Simulation summary

When VGeSi in Fdd2, #43 is calculated with r2SCAN meta-GGA, the density of states within about 0.2 eV of the Fermi level is 0.515 states/eV per atom.

When AlIn2Sb3 in P3m1, #156 (+2% uniaxial strain parallel to [11-20]) is calculated with GW (G₀W₀@PBE) (remark: doubtful: the step to a band edge, which was taken from another method's bands, may not hold here), the computed smallest direct gap is 0.879 eV.

When MgZnO2 in P-3m1 (+1.2% uniaxial strain along [11-20]) is calculated with rigid-ion Morse (force field), the volume is 9.3 Å³ per atom.

When Cs2PbSnI6 in P4/m is calculated with DFT (PBE), the computed smallest direct gap is 0.741 eV. Measurements on CsPb0.5Sn0.5I3 (alloy, Pnma) find a band gap of 1.34 eV (film, optical absorption).

When ordered NiGe0.25Si0.75 in R3, #146 is calculated with DFT (PBEsol), the density is 7.053 g/cm³, the mean distance to the nearest neighbour is 2.359 Å, the lattice constant a is 6.360 Å, the lattice constant c is 7.897 Å and the mean distance from the Ni site to its 13 nearest neighbours is 2.587 Å.

When ScGaAl2N4 in Cm is calculated with DFT (PBE), the hole mass (harmonic mean over directions) is 1.673 m_e.

When Ag2BiGaO4 in P-3m1 is calculated with DFT-LDA (remark: without LO-TO splitting), the highest zone-center phonon is 653 cm⁻¹.

When a two-dimensional (2D) nanosheet of SnSiS2Se2 (-1.2% in-plane biaxial strain) is calculated with PBEsol+SOC (remark: doubtful), the ionization energy is 5.49 eV.

When ordered Si1.5Ge0.5C in P3m1, #156 (at p = 20 GPa) is calculated with MACE-MPA-0 (machine-learned potential), the volume is 11.8 Å³ per atom.

We ran DFT (PBEsol) on AlTlMg2Cl8 in Cmmm, #65 (remark: doubtful) and found that its hole mass (harmonic mean over directions) is 0.807 m_e.

We ran DFT (PBEsol) on Al4Ga3P5As2 in R3m and found that its volume is 21.0 Å³ per atom.

We ran PBE+D3 on LaH3 in Fm-3m and found that its volume is 10.5 Å³ per atom.

When half-Heusler IrMnSb in F-43m (+2.25% biaxial strain in the (111) plane, other dimensions held) is calculated with DFT (PBE), the magnetic moment is 1.12 μB per atom. In the lab, unstrained IrMnSb (C1_b half-Heusler, F-43m) shows a saturation moment per atom of 1.27 μB.

When Ti2SnBaO6 in Amm2, #38 is calculated with DFT (PBEsol) (remark: without LO-TO splitting), the highest zone-center phonon is 808 cm⁻¹.

When fluorite titanium(IV) oxide is calculated with r2SCAN+rVV10, the volume is 9.2 Å³ per atom. Experimentally, TiO2 (P42/mnm) has a volume of 10.41 Å³/atom (diffraction).

When ordered Sn0.5Ge0.5O2 in Pnc2, #30 (-3% equibiaxial strain in (001)) is calculated with r2SCAN meta-GGA, the longest distance from O to its first shell of neighbours is 2.072 Å and the strain normal to the (001) plane is 3.231 %.

We ran DFT (PBEsol) on GeYSbS4 in I-4m2 and found that its computed band gap is 0.00 eV.

When In3ScO6 in R3, #146 (+1% uniaxial strain parallel to [11-20]) is calculated with DFT-LDA, the lattice constant a is 5.415 Å, the lattice constant c is 14.31 Å, the density is 6.609 g/cm³, the mean distance to the nearest neighbour is 2.087 Å, the shortest distance from O to its first shell of neighbours is 2.050 Å and the longest distance from O to its first shell of neighbours is 2.262 Å.

When Cd5Se4Te in C2/m (at 0.5 GPa) is calculated with DFT (PBEsol), the density of states within about 0.2 eV of the Fermi level is 0.228 states/eV per atom.

When LuYSe2F2 in R-3m, #166 (biaxially strained by +1.6% in the (0001) plane, cell otherwise fixed) is calculated with DFT (PBE), the lowest optical phonon at the zone centre (negative if imaginary) is 40.13 cm⁻¹ and the mean electronic relative permittivity is 5.450.

We ran MACE-MPA-0 (machine-learned potential) on a two-dimensional (2D) nanosheet of InBiS3 (remark: without LO-TO splitting) and found that its highest zone-center phonon is 330 cm⁻¹.

We ran PBE0@PBE on a two-dimensional (2D) nanosheet of indium(II) selenide and found that its computed band gap is 3.07 eV.

We ran PET-OMat-S (machine-learned potential) on In4ScAlN6 in P3m1 (at 10 GPa) and found that its lowest optical phonon at the zone centre (negative if imaginary) is 45.46 cm⁻¹.

We ran DFT (PBEsol) on HfZnO3 in R3c, #161 and found that its lattice constant a is 5.264 Å, its lattice constant c is 14.27 Å, its density is 8.492 g/cm³ and its mean distance to the nearest neighbour is 2.003 Å.

We ran r2SCAN meta-GGA on B2 PdCu in Pm-3m (remark: doubtful: it includes the strain energy of another functional's geometry) and found that its formation energy is -0.12 eV per atom. Experiment gives PdCu (Pm-3m) a formation enthalpy of -0.131 eV/atom.

We ran DFT-LDA on Ni3GeSi2 in Pm (+2% uniaxial strain along [001], other dimensions held) and found that its density of states within about 0.4 eV of the Fermi level is 0.308 states/eV per atom, its energy relative to the unstrained cell is 4.466 meV/atom and its uniaxial stress, positive in tension is 5.795 GPa.

When InTh2 in I4/mcm, #140 is calculated with r2SCAN meta-GGA, the density of states within about 0.2 eV of the Fermi level is 0.948 states/eV per atom.

When AlNi4As3 in P-6m2, #187 is calculated with DFT (PBEsol), the density of states within about 0.2 eV of the Fermi level is 0.547 states/eV per atom.

When BiK2SbO6 in R3, #146 (-1.5% equibiaxial strain in (10-10)) is calculated with DFT (PBEsol), the energy relative to the unstrained cell is 2.396 meV/atom and the mean in-plane stress, positive in tension is -1.573 GPa.

When Al2Ga2NP3 in Pm, #6 is calculated with DFT (PBE), the electron effective mass is 0.18 electron masses.

When Sn2PbSrO6 in I-42m, #121 is calculated with RPBE (remark: doubtful: it includes the strain energy of another functional's geometry), the formation energy is -1.59 eV per atom.

When Mg2CdZn3O6 in P3m1 (+1% biaxial strain in the (11-20) plane) is calculated with DFT (PBE), the strain normal to the (11-20) plane is -0.776 %.